orthorhombic K$_{2}$AgVS$_{4}$ (Fddd) / revTPSS / theoretical bandgap energy: 1.43 eV
cubic FeCr$_{2}$O$_{4}$ (Fd-3m) / AM05 / total magnetic moment per atom: 0.14 μ_B/atom [expt.: saturation moment per atom = 0.1143 μB (powder)]